Crystal; Symmetry; System; Method; Remark; Result; experiment
BiSbTe₃; P2₁/m; 2D form, 2 layers thick; PBE0@PBE; -; ionisation energy 5.17 eV; -
SnZrS₂Se₂; Pm; 2D form, 3 layers thick; PBE+D3(BJ); -; cleaving energy 0.38 J/m2; -
ZnO(100) surface; P4₂/mnm; t_film = 8.3 Å; r2SCAN+D3(BJ); -; theoretical minimum direct band gap 1.544 eV; bulk ZnO (P63mc): band gap 3.2 eV (300 K)
BiAgCs₂Br₆ double perovskite; -; Cd_Ag center, 1 in every 4 substituted; DFT-LDA; doubtful; theoretical largest spacing between adjacent energy levels near the Fermi level 0.337 eV; undoped BiAgCs2Br6 (Fm-3m): band gap 2.02 eV
Mg₂GeSiN₄; Pc; v_N (q = 0) center (site 3 of 4), 32-site supercell, all Δμ = 0 relative to the elemental phases; revTPSS; doubtful: it includes the strain energy of another functional's geometry; E_form 3.95 eV; -
ScSbSe₂Te; R3m; 2D form, 1-layer-thick film; DFT-LDA; doubtful; electron affinity χ 5.25 eV; -
BaZn2As2; -; (101) film, about 8 Å thick (on the ordered crystal's own axes), with P for the outermost As; DFT (PBEsol); -; ionisation energy 4.48 eV; -
IrCo2; P-3m1; (11-20) surface, 5.3 Å film; DFT (r2SCAN); -; theoretical band gap 0.00 eV; -
CoNiAl2; P4/mmm; (110) surface, 11.9 Å film; DFT-LDA; -; "average nearest-neighbor distance 2.394 Å; geometric slab thickness excluding atomic radii 10.12 Å; min. internuclear distance 2.335 Å"; -
GaMg₂Li; Fm3̄m; Ag_Li center, 1 in every 8 substituted; DFT-LDA; -; "lattice parameter a 6.537 Å; average distance from the dopant site to its 8 nearest neighbors 2.779 Å; volume change per atom 0.336 %"; -
Co₅Mn₃La₄Ge₄; R3m; -; PET-OMat-S (machine-learned potential); -; average volume per atom 19.1 Å³ per atom; -
In₂TeS(100) surface; Pmn2₁; t_film = 8.4 Å; DFT (PBEsol); -; electron affinity χ 4.45 eV; -
GaBP₂; Pmc2₁; -; PET-MAD-S 1.6 (machine-learned potential); -; bulk modulus 115 GPa; -
GaInN₂(010) surface; R3̄m; t_film = 9.5 Å; DFT (PBE); -; "average nearest-neighbor distance 2.042 Å; geometric slab thickness excluding atomic radii 8.574 Å; min. internuclear distance 1.931 Å"; -
NbTa₂C₃(001) surface; Immm; t_film = 19.0 Å; PET-OMat-S (machine-learned potential); -; specific surface energy 2.91 J/m2; -
BaTaO3; Pm-3m; -; SevenNet-0 (machine-learned potential); -; bulk modulus 169 GPa; -
Ga₄P₃N; Amm2; v_N (q = 0) center, 32-atom simulation cell; DFT-LDA; -; "average outward displacement of the defect's nearest neighbors 0.165 Å; max. displacement of host atoms 0.370 Å"; -
W₃MoTe₈; Pm; Br_Te center (site 7 of 8), 12.5% Br substitution; LDA+SOC; -; N(E) within ~0.4 eV of EF 0.306 states/eV per atom; -
CoFeTi₂; P4/mmm; -; SevenNet-l3i5 (machine-learned potential); -; formation energy per atom -0.45 eV per atom; -
B3 AlAs(110) surface; -; t_film = 22.3 Å; PET-MAD-S 1.6 (machine-learned potential); -; specific surface energy 0.83 J/m2; -
Hf₂LaKO₆(100) surface; I4̄2m; t_film = 5.7 Å; DFT (r2SCAN); -; specific surface energy 1.14 J/m2; -
Nb₄Li₃NaN₈; R3̄m; -; DFT (PBEsol); -; effective mass of electrons 0.55 m_e; -
Sr2ZrRuO6; C2/m; -; DFT (r2SCAN); -; theoretical band gap 0.34 eV; -
rutile SnO2; P42/mnm; (110) surface, 6.8 Å film; TPSS; -; electron affinity χ 6.38 eV; SnO2 (P42/mnm): electron affinity 4.8 eV